First-principles data

We ran PBEsol on BaSrGa₆Al₂ [P4mm] (periodic 1/1 multilayer) and found that its average DOS within approximately ±0.4 eV of the Fermi level is 0.283 states/eV per atom.

When Sc2Ir4SnGe [P4/mmm] (1 + 1 superlattice) is calculated with HSE06, the average DOS within approximately ±0.4 eV of the Fermi level is 0.193 states/eV per atom.

We ran PBEsol on Mo₂Ni₃Pt₃ [R-3m] (periodic 2/2 multilayer) and found that its average DOS within approximately ±0.4 eV of the Fermi level is 1.318 states/eV per atom.

When CaLaCu₂Si₂Ge₂ [Amm2] (periodic 1/1 multilayer) is calculated with r²SCAN+D3(BJ), the average DOS within approximately ±0.4 eV of the Fermi level is 0.302 states/eV per atom.

We ran SOGGA on Hf₂C [P-3m1] and found that its average DOS within approximately ±0.4 eV of the Fermi level is 0.702 states/eV per atom.

When VPd2Pt2 [P4/m] (1 + 1 superlattice) is calculated with r2SCAN, the average DOS within approximately ±0.4 eV of the Fermi level is 1.052 states/eV per atom.

We ran PBEsol on Ni3Au [C2/m] and found that its average DOS within approximately ±0.4 eV of the Fermi level is 1.474 states/eV per atom, its near-EF spin polarization is -59.11 % and its largest atomic spin magnetic moment is 0.576 μ_B.

We ran PBEsol on PtSn4-type IrSn₄ and found that its average DOS within approximately ±0.4 eV of the Fermi level is 0.372 states/eV per atom.

We ran PBEsol on NiCuSn₄ [P4/mmm] and found that its average DOS within approximately ±0.4 eV of the Fermi level is 0.398 states/eV per atom.

We ran r2SCAN on MoCoRhAl₃ [Pmma] (periodic 2/2 multilayer) (remark: doubtful: a reported test of magnetic order or of stability may not show what is said of it) and found that its average DOS within approximately ±0.4 eV of the Fermi level is 0.519 states/eV per atom.

When HfRh2AsP [P3m1] (3 + 3 superlattice) is calculated with MVS, the average DOS within approximately ±0.4 eV of the Fermi level is 0.482 states/eV per atom.

When TaSeS [R-3m] (periodic 2/2 multilayer) is calculated with rev-vdW-DF2, the average DOS within approximately ±0.4 eV of the Fermi level is 0.488 states/eV per atom.

When HfVRuNi [P4mm] is calculated with PBEsol, the average DOS within approximately ±0.4 eV of the Fermi level is 1.054 states/eV per atom.

When AlB2-type tantalum diboride [P6/mmm] is calculated with PBEsol, the average DOS within approximately ±0.4 eV of the Fermi level is 0.326 states/eV per atom, the Voigt–Reuss–Hill shear modulus is 215.6 GPa, the modulus of elasticity (Hill average) is 527.8 GPa, the C11 is 627.9 GPa, the C12 is 149.7 GPa and the C13 is 208.7 GPa. Experiment gives it a shear modulus of 228 GPa (powder) and a Young's modulus of 478 GPa (ceramic, 298 K, extrapolated to zero porosity).

When MoNi [Pmma] is calculated with TM, the average DOS within approximately ±0.4 eV of the Fermi level is 0.860 states/eV per atom.

When Cd₄CoCu₃ [P4/mmm] is calculated with HSEsol, the average DOS within approximately ±0.4 eV of the Fermi level is 0.229 states/eV per atom, the near-EF spin polarization is -7.41 % and the largest atomic spin magnetic moment is 1.988 μ_B.

We ran TASK on WIrCo₂ [Amm2] and found that its average DOS within approximately ±0.4 eV of the Fermi level is 0.635 states/eV per atom, its near-EF spin polarization is -22.07 % and its largest atomic spin magnetic moment is 1.357 μ_B.

We ran PBEsol on Cr₂Co₂AlGa [Aem2] (periodic 2/2 multilayer) and found that its average DOS within approximately ±0.4 eV of the Fermi level is 0.914 states/eV per atom, its near-EF spin polarization is 2.95 % and its largest atomic spin magnetic moment is 0.115 μ_B.

When NaCl-type indium arsenide is calculated with LDA+SOC, the average DOS within approximately ±0.4 eV of the Fermi level is 0.526 states/eV per atom.

When PdAl₂ [Fm-3m] is calculated with MS2 (remark: doubtful: the run may have ended in a false, metastable or unconverged electronic or spin state), the average DOS within approximately ±0.4 eV of the Fermi level is 1.354 states/eV per atom.

We ran HSE06 on HgCu₂SbS₄ [I-42m] (remark: doubtful: the average over energy may be far from the value at the Fermi level itself, and can even change the other way) and found that its average DOS within approximately ±0.4 eV of the Fermi level is 0.264 states/eV per atom.

We ran vdW-DF-cx on CoPdNi₂ [R-3m] and found that its average DOS within approximately ±0.4 eV of the Fermi level is 1.259 states/eV per atom, its near-EF spin polarization is -60.02 % and its largest atomic spin magnetic moment is 1.727 μ_B.

When niobium diboride [R-3m] is calculated with WC, the average DOS within approximately ±0.4 eV of the Fermi level is 0.151 states/eV per atom.

When SrCaMg₂Cu₄ [P4/mmm] (periodic 1/1 multilayer) is calculated with PBEsol+D3, the average DOS within approximately ±0.4 eV of the Fermi level is 0.440 states/eV per atom.

When Hf₃Au [P4/mmm] is calculated with SCAN, the average DOS within approximately ±0.4 eV of the Fermi level is 0.815 states/eV per atom.

We ran v2-sregTM on V₂CrAl [P4₂/mmc] and found that its average DOS within approximately ±0.4 eV of the Fermi level is 1.225 states/eV per atom.

We ran r2SCAN on AlAg [P-6m2] (periodic 3/3 multilayer) and found that its average DOS within approximately ±0.4 eV of the Fermi level is 0.313 states/eV per atom.

We ran r2SCAN on Hf₆SnGeN₂ [Amm2] (periodic 1/1 multilayer) and found that its average DOS within approximately ±0.4 eV of the Fermi level is 0.398 states/eV per atom.

When WCo₄Pt [F-43m] is calculated with MVS, the average DOS within approximately ±0.4 eV of the Fermi level is 1.165 states/eV per atom, the near-EF spin polarization is -61.01 % and the largest atomic spin magnetic moment is 1.779 μ_B.

We ran LDA on NbMo₃ [P4/mmm] and found that its average DOS within approximately ±0.4 eV of the Fermi level is 0.554 states/eV per atom.

When BaMg₂CuIn [I4mm] is calculated with vdW-DF2, the average DOS within approximately ±0.4 eV of the Fermi level is 0.747 states/eV per atom.

We ran rMS-RPBEl on MnVFeSi [F-43m] (periodic 1/1 multilayer) (remark: not the ground state) and found that its average DOS within approximately ±0.4 eV of the Fermi level is 0.719 states/eV per atom, its near-EF spin polarization is -25.04 % and its largest atomic spin magnetic moment is 2.540 μ_B.